Compound, Symmetry, System, Theory, Remark, Result, experimental value
ScNi5, P6/mmm, -, r2SCAN meta-GGA, -, mean atomic volume 12.5 Å^3/atom, volume = 12.34 Å³/atom (diffraction)
Bi2MoO6, Aea2, "element: O, temperature: 1200, vacancies: 2", "PET-MAD, by classical dynamics", an upper limit, "log10 of the O tracer diffusion coefficient (or its upper bound) at 1200 K with 2% O vacancies, from MD with a universal interatomic potential -6.02 cm²/s; log₁₀ of the MD-simulated 1200 K O ionic conductivity σ (O vacancy fraction 2%, universal MLIP, may be an upper limit) -0.35 S/cm", -
F on Si(111) at +1% strain, -, -, HSE06 hybrid DFT, -, ionisation potential 7.02 eV; electron affinity energy 5.96 eV, -
(001)-oriented ThNbRh surface, P4/nmm, -, r²SCAN+rVV10, -, surface energy σ 0.96 J/m^2, -
ThNH, R-3m, -, HSE06 hybrid DFT, -, calculated smallest valence-to-conduction band separation at the same k-point 2.80 eV, -
HfSiS, P4/nmm, -, HSE06 hybrid DFT, -, calculated bandgap 0.00 eV, "band gap = 0 eV (PbFCl-type tetragonal, metallic, no gap)"
CaAl2O4, P21/m, compare: structure, DFT (PBEsol), -, V_PBEsol 10.76 Å^3/atom; energy of formation ΔE_f (GGA-PBEsol) -3.117 eV/atom, CaAl2O4 (P21/c): volume = 12.76 Å³/atom (diffraction); CaAl2O4 (amorphous): formation enthalpy = -550 kcal/mol
(10-14)-oriented SrCeN2 surface, R-3m, -, r²SCAN+rVV10, -, surface energy σ 0.87 J/m^2, -
Rh3Se8, R-3, -, r2SCAN meta-GGA, -, mean atomic volume 19.8 Å^3/atom, volume = 19.54 Å³/atom (diffraction)
"GaAs incorporating 50% GaP and 10^17.45 zinc atoms per cm³, grown at 550 °C with anion share 0.45 under a hydrogen pressure of 10^−1 bar and subsequently heat-treated at 550 °C", -, -, HSE (33% exact exchange) defect energies in mass action, -, log₁₀ of the free-hole density n_h in cm⁻³ 17.40; supersaturation Δμ -0.397 eV, -
Hf3In2N2, R-3m, -, r2SCAN meta-GGA, -, mean atomic volume 16.4 Å^3/atom, -
BPO4 with the ATS framework at 470 K and 2 bar, -, 10% SF6/N2 feed gas, our DFT code (PBE-D4), -, separation selectivity 214, -
Na4BaSrO4, P-3m1, -, r2SCAN meta-GGA, -, mean atomic volume 15.9 Å^3/atom, -
dissolved hydrogen in rhodium containing 2 parts per million palladium at 150 °C, -, -, VASP (PBEsol), -, migration energy E_m 0.554 eV; trap binding energy E_b 0.0377 eV; log10(D_app [m²/s]) -12.91; log₁₀ Φ (Φ in mol·m⁻¹·s⁻¹·Pa^−0.5) -14.24, -
olivine-type LiInSiO4, -, -, "r²SCAN+rVV10, averaged at 300 K", -, avg. m_h* 3.62 m_0, -
Ca on 2-plane BeTe on Ge(110), -, -, PBEsol line-up and work functions (HSE06 valence edge cancels), -, Schottky pinning parameter S 0.14, -
GeO, P21/c, -, r2SCAN meta-GGA, -, mean atomic volume 16.5 Å^3/atom, -
Na2Ca2Eu, P-3m1, face: (0 0 1), "r²SCAN+rVV10, with faces that a learned potential relaxed and DFT didn't", -, 5 nm particle formation energy from slabs optimized with a machine learning potential rather than DFT 0.137 eV/atom, -
CaPd6Sn, Fm-3m, -, r2SCAN meta-GGA, -, mean atomic volume 16.4 Å^3/atom, -
(001)-oriented Ba2PdAu surface, Pmmn, -, r2SCAN meta-GGA, -, work function 1.92 eV, -
Cs3B2I9, P-3m1, -, r²SCAN+rVV10, -, ΔH_f -0.63 eV/atom, -
CuMg2O2Cl, R-3m, -, r2SCAN meta-GGA, -, mass density 3.62 g cm⁻³; energy above the lowest-energy combination of other phases 115 meV atom⁻¹; cohesive energy 4.45 eV/atom, -
(11-1)-oriented Y2Ru2Al surface, C2/c, -, r2SCAN meta-GGA, -, "E_ad (intact N2, r2SCAN) -1.91 eV", -
LiGaTiS4, I-4, -, r2SCAN meta-GGA, -, ΔH_f -1.20 eV/atom, -